G₀W₀@r²SCAN run on K2Th2P3F in P-6m2 finished: minimum direct gap from r²SCAN-based G₀W₀ = 1.93 eV, energy of the minimum direct gap above Eg in r²SCAN-based G₀W₀ = 0.24 eV
G₀W₀@r²SCAN run on gamma-Be2(BO3)F finished: minimum direct gap from r²SCAN-based G₀W₀ = 10.13 eV, energy of the minimum direct gap above Eg in r²SCAN-based G₀W₀ = 0.03 eV
G₀W₀@r²SCAN run on AgNbCl6 in C2, start: r²SCAN finished: minimum direct gap from r²SCAN-based G₀W₀ = 2.58 eV, energy of the minimum direct gap above Eg in r²SCAN-based G₀W₀ = 0.06 eV
G₀W₀@r²SCAN run on KI5O12 in C2, start: r²SCAN finished: minimum direct gap from r²SCAN-based G₀W₀ = 4.67 eV, energy of the minimum direct gap above Eg in r²SCAN-based G₀W₀ = 0.02 eV
G₀W₀@r²SCAN run on VO(AsO4) (vanadyl arsenate) in P4/n finished: minimum direct gap from r²SCAN-based G₀W₀ = 4.19 eV, energy of the minimum direct gap above Eg in r²SCAN-based G₀W₀ = 0.09 eV
G₀W₀@r²SCAN run on MgCdGeSe4 in I-4 finished: minimum direct gap from r²SCAN-based G₀W₀ = 2.71 eV, energy of the minimum direct gap above Eg in r²SCAN-based G₀W₀ = 0.00 eV
G₀W₀@r²SCAN run on Tl2HgGeSe4 in I-42m, start: r²SCAN finished: minimum direct gap from r²SCAN-based G₀W₀ = 1.55 eV, energy of the minimum direct gap above Eg in r²SCAN-based G₀W₀ = 0.02 eV
G₀W₀@r²SCAN run on Li2MgHfO4 in Imm2 finished: minimum direct gap from r²SCAN-based G₀W₀ = 6.54 eV, energy of the minimum direct gap above Eg in r²SCAN-based G₀W₀ = 0.20 eV
G₀W₀@r²SCAN run on cubic strontium germanate, start: r²SCAN finished: minimum direct gap from r²SCAN-based G₀W₀ = 3.33 eV, energy of the minimum direct gap above Eg in r²SCAN-based G₀W₀ = 0.74 eV; vs measured: smallest direct gap 3.5 eV (cubic perovskite)
G₀W₀@r²SCAN run on Ba2CdTeO6 in Fm-3m finished: minimum direct gap from r²SCAN-based G₀W₀ = 3.35 eV, energy of the minimum direct gap above Eg in r²SCAN-based G₀W₀ = 0.00 eV; vs measured: Ba2CdTeO6 (I4/m): band gap 3.3 eV (powder, diffuse reflectance)
G₀W₀@r²SCAN run on LaGaTeO6 in P312, start: r²SCAN finished: minimum direct gap from r²SCAN-based G₀W₀ = 6.10 eV, energy of the minimum direct gap above Eg in r²SCAN-based G₀W₀ = 0.15 eV
G₀W₀@r²SCAN run on Cs2O2 (cesium peroxide) in Cmce finished: minimum direct gap from r²SCAN-based G₀W₀ = 3.84 eV, energy of the minimum direct gap above Eg in r²SCAN-based G₀W₀ = 0.00 eV
G₀W₀@r²SCAN run on Zn2GeSiAs4 in C2, start: r²SCAN finished: minimum direct gap from r²SCAN-based G₀W₀ = 1.67 eV, energy of the minimum direct gap above Eg in r²SCAN-based G₀W₀ = 0.00 eV
G₀W₀@r²SCAN run on NaNbWO6 in R3, start: r²SCAN finished: minimum direct gap from r²SCAN-based G₀W₀ = 3.98 eV, energy of the minimum direct gap above Eg in r²SCAN-based G₀W₀ = 0.00 eV
G₀W₀@r²SCAN run on Hg2Sb3Br in C2/c, start: r²SCAN finished: minimum direct gap from r²SCAN-based G₀W₀ = 1.51 eV, energy of the minimum direct gap above Eg in r²SCAN-based G₀W₀ = 0.22 eV
G₀W₀@r²SCAN run on ZrNCl (zirconium nitride chloride) in R-3m finished: minimum direct gap from r²SCAN-based G₀W₀ = 3.28 eV, energy of the minimum direct gap above Eg in r²SCAN-based G₀W₀ = 0.33 eV; vs measured: smallest direct gap 3.4 eV (at an unstated temperature, by optical absorption)